Task: estimate the vdW-DF result for tetragonal Au<sub>2</sub>HgPbTe<sub>4</sub> (I-42m).
Answer: volume 37.3 Å³ per atom

Q: What does DFT-PBEsol give for ZrTiCu (P4/mmm)?
A: The volume is 16.8 Å³ per atom.

Task: estimate the DFT-HSE06 result for chalcopyrite copper aluminium diselenide (+0.75% uniaxial strain along [110]).
Answer: volume 22.0 Å³ per atom
In the lab, unstrained CuAlSe2 (I-42d) shows a volume of 21.54 Å³/atom (diffraction).

Task: estimate the PET-OMat-S (machine-learned potential) result for Al2SbAs (P-4m2) (2 + 2 superlattice).
Answer: volume 26.7 Å³ per atom

Task: estimate the PET-OMat-S+D3(BJ) (machine-learned potential) result for trigonal BaTiNb<sub>2</sub>O<sub>8</sub> (P-3m1).
Answer: volume 17.3 Å³ per atom

Task: estimate the DFT-r2SCAN result for AgCuAl2Se4 (I-4) (at 4 GPa).
Answer: volume 21.9 Å³ per atom

Task: estimate the r²SCAN+D3(BJ) result for monoclinic SbS<sub>2</sub> (C2/m).
Answer: volume 23.2 Å³ per atom

Task: estimate the DFT-HSE06 result for orthorhombic BaSr<sub>3</sub>ZnAu (Pmm2) (remark: doubtful: it relaxed to a cell whose proportions differ from the given one's by over 8%).
Answer: volume 41.5 Å³ per atom

Q: What does DFT (LDA) give for tetragonal LiBSe<sub>2</sub> (I-42d) (at 4.5 GPa)?
A: The volume is 16.2 Å³ per atom.

Q: What does HSEsol give for Mg3ZnZr4Rh4 (I4mm)?
A: The volume is 17.1 Å³ per atom.

Q: What does DFT (LDA) give for orthorhombic Ba<sub>2</sub>SrO<sub>3</sub> (Cmcm) (at 3 GPa)?
A: The volume is 17.7 Å³ per atom.

Q: What does PET-OMat-S (machine-learned potential) give for hexagonal PtAg<sub>5</sub> (P-6m2)?
A: The volume is 17.2 Å³ per atom.

Q: What does r²SCAN+D3(BJ) give for triclinic HfZrTiTe<sub>3</sub>S<sub>3</sub> (P1)?
A: The volume is 26.3 Å³ per atom.

Q: What does r²SCAN+D3(BJ) give for TiSnTaS6 (P3m1)?
A: The volume is 20.5 Å³ per atom.

Q: What does rVV10 give for tetragonal In<sub>2</sub>CdF<sub>4</sub> (I4/mmm) (+2.4% biaxial strain in the (001) plane)?
A: The volume is 18.0 Å³ per atom.

Task: estimate the HISS result for orthorhombic La<sub>2</sub>RhPtGa<sub>6</sub> (Amm2).
Answer: volume 19.8 Å³ per atom